Computed values

| Formula | Space group | System | Functional | Remark | Result | measured |
|---|---|---|---|---|---|---|
| cubic Ag2 Li1 | Fd-3m, cubic | - | OFR2 | - | volume 19 Å³ per atom | - |
| tetragonal K2 O7 Sr1 Ta2 | I4/mmm, tetragonal | -3% uniaxial strain along [110], other dimensions held | HSE06 | - | calculated band gap 3.6 eV | unstrained K2 O7 Sr1 Ta2 (I4/mmm): band gap 3.8 eV (powder, diffuse reflectance) |
| rhombohedral Ge1 Pt4 S4 Se1 | R3m, rhombohedral | - | PET-OMat-S (machine-learned potential) | - | volume 17 Å³ per atom | - |
| Y6Co4AgAu | I4/mmm | - | r2SCAN | doubtful | lowest optical phonon at the zone centre (negative if imaginary) 59.59 cm⁻¹ | - |
| monoclinic As4 Mg1 Se8 | C2/m, monoclinic | - | r2SCAN+D3(BJ) | doubtful: the cells may differ in a second way, such as a distortion that only some of them made, so their differences needn't come from the stated change | formation energy -0.2 eV per atom | - |
| tetragonal Au4 Cd3 Mn1 | I4/mmm, tetragonal | - | WC | - | calculated band gap 0.0 eV | - |
| orthorhombic B2 Co3 Ga2 | Cmmm, orthorhombic | - | r2SCAN | - | volume 10 Å³ per atom | - |
| hexagonal Ag1 Bi1 Ca1 | P63mc, hexagonal | at 2 GPa | r2SCAN+SOC | - | volume 26 Å³ per atom | - |
| monoclinic Mg1 Te3 Zn2 | Cm, monoclinic | - | MACE-MPA-0 (machine-learned potential) | - | formation energy -0.6 eV per atom | - |
| tetragonal Al3 Co3 Nb2 | P4mm, tetragonal | +2.25% uniaxial strain along [110], other dimensions held | r2SCAN | - | mean distance to the nearest neighbour 2.568 Å; shortest distance from Co to its first shell of neighbours 2.471 Å; longest distance from Co to its first shell of neighbours 2.765 Å | - |
| tetragonal CHN | I4mm, tetragonal | at 1 GPa | rVV10 | without LO-TO splitting | highest zone-center phonon 3133 cm⁻¹ | - |
| monoclinic Al2 N4 Sn1 Zn1 | Pm, monoclinic | Pm order with 62% unlike pairs | HSE06 | - | energy relative to the Pm order with 46% unlike pairs -1.084 meV/atom | - |
| PdAg2Sn4 | R-3m | - | r2SCAN | - | volume 23 Å³ per atom | - |
| SiSe2 | C2 | - | PBEsol | - | density 3.224 g/cm³; mean distance to the nearest neighbour 2.283 Å; lattice constant a 8.852 Å; lattice constant b 15.80 Å; lattice constant c 6.028 Å; β of the conventional cell 114.6 ° | SiSe2 (phase not stated): density 3.665 g/cm³ |
| monoclinic Ag2 Mn1 | C2/m, monoclinic | +1.5% biaxial strain in the (010) plane | r2SCAN | - | density of states within about 0.2 eV of the Fermi level 0.413 states/eV per atom; largest spin moment on one atom 4.135 μB | - |
| tetragonal Fe5 Hf4 Nb1 | P4/mmm, tetragonal | spins ferromagnetic | MGGAC | - | density of states within about 0.4 eV of the Fermi level 0.405 states/eV per atom; spin polarisation near the Fermi level 47.31 %; largest spin moment on one atom 1.089 μB | - |
| rhombohedral Al2 Co4 Fe1 W1 | R-3m, rhombohedral | - | PBEsol | - | volume 12 Å³ per atom | - |
| tetragonal S4 Si1 Zr1 | I41/amd, tetragonal | - | B1WC | - | calculated band gap 2.6 eV | - |
| MnAg3 | I4/mmm | - | PBEsol | not the ground state | density 9.682 g/cm³; mean distance to the nearest neighbour 2.830 Å; lattice constant a 4.026 Å; lattice constant c 16.02 Å; mean distance from the Ag site to its 12 nearest neighbours 2.842 Å | - |
| tetragonal Li2 Mn1 Se4 Sn1 | I-4, tetragonal | - | PBEsol | - | magnetic moment 0.0 μB per atom | - |
| trigonal Mg1 Ni2 Si2 Sr1 | P-3m1, trigonal | on the lattice of SrMgPt2Si2 | HSE12 | - | density of states within about 0.2 eV of the Fermi level 0.264 states/eV per atom | - |
| monoclinic Ca1 Co1 S6 Sr2 | P21/c, monoclinic | - | r2SCAN+rVV10 | - | largest spin moment on one atom 1.068 μB | - |
| LuScRh2Te2 | P-4m2 | - | PBEsol | doubtful: the gap is so narrow that the bands may be crossed or inverted | calculated band gap 0.1 eV | - |
| orthorhombic Ag2 Au1 | Immm, orthorhombic | - | PBEsol | - | volume 17 Å³ per atom | - |
| InGa4P2As3 | Imm2 | - | r2SCAN+rVV10 | doubtful: it includes the strain energy of another functional's geometry | formation energy -0.4 eV per atom | - |
| CaZn | Pm-3m | - | optB88-vdW | - | density of states within about 0.4 eV of the Fermi level 0.632 states/eV per atom | - |
| hexagonal Co7 Ru1 | P-6m2, hexagonal | - | r2SCAN | - | density of states within about 0.2 eV of the Fermi level 0.852 states/eV per atom; spin polarisation near the Fermi level -60.62 %; largest spin moment on one atom 1.928 μB | - |
| Zn2SnSe4 | I-42m | - | evGW0@PBEsol | - | calculated band gap 1.8 eV | - |
| tetragonal C4 Hf4 Nb1 | I4/m, tetragonal | -3% biaxial strain in the (001) plane | PET-MAD-S 1.6 (machine-learned potential) | - | volume 13 Å³ per atom | - |
| YAu2SnAl | P4/nmm | - | r2SCAN | doubtful | reflectance at 589 nm 47.65 %; extinction coefficient at 589 nm 2.631 | - |
| Se1 Te1 W1 | - | sheet | r2SCAN | - | mean in-plane Young's modulus of the sheet 107.1 N/m | - |
| β-lead(IV) oxide | - | +3% biaxial strain in the (001) plane | r2SCAN | - | energy relative to the unstrained cell 11.47 meV/atom; mean in-plane stress, positive in tension 4.426 GPa | - |